Computed values

Crystal & Space group & Case & Functional & Result & measured \\
\hline
ordered W₀.₅Mo₀.₅S₀.₅Se₁.₅ & P3m1 & -2.25% equibiaxial strain in (0001), other strain components zero & GFN1-xTB (tight binding) & conduction-band effective mass 0.65 m₀ & - \\
Hf₂V & P3̄m1 & -2% (0001) biaxial strain & DFT-PBE & atomic volume 19 A^3/atom & - \\
ilmenite-type manganese metastannate & - & -1.5% (0001) biaxial strain & DFT (LDA) & maximum atom-resolved spin moment 4.690 μB & - \\
CuAu-type In₀.₅Ga₀.₅As & - & - & DFT-PBEsol & lowest optical-branch frequency at the BZ center (negative for an imaginary mode) 57.86 cm-1 & - \\
LaPd₂Ge₂ & I4/mmm & under uniaxial strain of +2% in the [100] direction & DFT-r2SCAN & atomic volume 20 A^3/atom & - \\
SnAs₂S₄ & Pnma & - & PET-MAD-S 1.6 (machine-learned potential) & lowest optical-branch frequency at the BZ center (negative for an imaginary mode) 13.90 cm-1 & - \\
Zn₆SeTe₅ & P3m1 & uniaxial [11̄00] strain of +2%, laterally clamped & HSE06@PBE & computed energy band gap 1.5 eV & - \\
ordered Ti₁.₅Zr₀.₅NbN₃ & P3m1 & under 4 GPa pressure & DFT-PBEsol & DOS within ~0.4 eV of EF 0.423 states/eV per atom & - \\
lithium nitride & P6/mmm & under uniaxial strain of +1% in the [0001] direction & DFT-PBEsol & atomic volume 11 A^3/atom & unstrained Li3N (P6/mmm): volume = 11.36 Å³/atom (diffraction) \\
germanium & - & - & PET-MAD-S 1.6 (machine-learned potential) & Vickers hardness (empirical model) 5.422 GPa; polycrystalline longitudinal elastic wave velocity vl 4.533 km/s; polycrystalline transverse sound velocity 2.617 km/s; elastic Debye temperature θD 304.1 K & Knoop hardness = 7.65 GPa, longitudinal speed of sound = 5400 m/s (low frequency), transverse speed of sound = 3.1 km/s (293 K), Debye temperature = 374 K (diamond, 300 K) \\
CdIn₂SnSb₄ & Cm & - & PET-OMAD-S (machine-learned potential) & lowest optical-branch frequency at the BZ center (negative for an imaginary mode) 35.23 cm-1 & - \\
InSc₂BN₄ & Cm & -1.5% (010) biaxial strain & DFT-PBEsol & lowest optical-branch frequency at the BZ center (negative for an imaginary mode) -469.3 cm-1 & - \\
Sr₂HfNbO₆ & P4/m & - & DFT-PBEsol & computed energy band gap 0.0 eV & - \\
ordered AlSe₀.₅S₀.₅ & R3m & +2.4% (0001) biaxial strain & PET-OMAD-S+D3(BJ) (machine-learned potential) & strain-induced change in total energy 8.776 meV/atom; ⟨σ∥⟩ (tension positive) 2.604 GPa & - \\
HfZr₂TaN₄ & P3m1 & -1% (0001) biaxial strain & DFT-PBE & εzz (z normal to the (0001) plane) 0.568 % & - \\
CsCuH₄SO₅ & Cm & - & PBEsol+D3(BJ) & conduction-band effective mass 1.04 m₀ & - \\